Simulation summary

DFT-PBEsol run on Ti2Mn2Ir2GaSi [C222], spins parallel finished: lattice constant a = 5.901 Å, lattice constant b = 5.905 Å, lattice constant c = 5.917 Å, density = 11.08 g/cm³, mean distance to the nearest neighbour = 2.548 Å
DFT (r2SCAN) run on Au4Sn [I4/m] finished: lattice constant a = 6.707 Å, lattice constant c = 4.138 Å, density = 16.18 g/cm³, mean distance to the nearest neighbour = 2.942 Å
DFT (r2SCAN) run on LuAuSi [P-6m2] finished: lattice constant a = 4.281 Å, lattice constant c = 7.203 Å, density = 11.62 g/cm³, mean distance to the nearest neighbour = 2.653 Å, shortest distance from Lu to its first shell of neighbours = 2.911 Å, longest distance from Lu to its first shell of neighbours = 3.601 Å [lab value: a = 4.267, c = 7.151 Å (diffraction)]
DFT (r2SCAN) run on AgAuSn [F-43m] finished: lattice constant a = 6.451 Å, density = 10.48 g/cm³, mean distance to the nearest neighbour = 2.793 Å
HSE06+D3 run on C12H9NOS2 [P21/c], at 1 GPa finished: lattice constant a = 6.722 Å, lattice constant b = 7.042 Å, lattice constant c = 21.70 Å, density = 1.602 g/cm³, mean distance to the nearest neighbour = 1.202 Å, shortest distance from N to its first shell of neighbours = 1.367 Å
HSE06+D3 run on CH8AsN3O4 [P21/c] finished: lattice constant a = 6.023 Å, lattice constant b = 13.47 Å, lattice constant c = 7.757 Å, density = 2.122 g/cm³, mean distance to the nearest neighbour = 1.135 Å, β of the conventional cell = 91.74 ° [lab value: a = 6.157, b = 13.705, c = 7.721 Å (single crystal, 295 K, single-crystal X-ray diffraction, on the paper's own axes)]
DFT (r2SCAN) run on niobium dioxide [I4_1/amd], ε_biax = -1.5% in the (001) plane finished: lattice constant a = 3.952 Å, lattice constant c = 8.849 Å, density = 6.001 g/cm³, mean distance to the nearest neighbour = 1.977 Å, shortest distance from Nb to its first shell of neighbours = 1.977 Å, longest distance from Nb to its first shell of neighbours = 2.165 Å [lab value: unstrained NbO2 (I41/a): density 5.9 g/cm³ (single crystal, 293 K)]
DFT-PBEsol run on EuPd [Cmcm] finished: lattice constant a = 3.958 Å, lattice constant b = 10.87 Å, lattice constant c = 4.357 Å, density = 9.154 g/cm³, mean distance to the nearest neighbour = 2.900 Å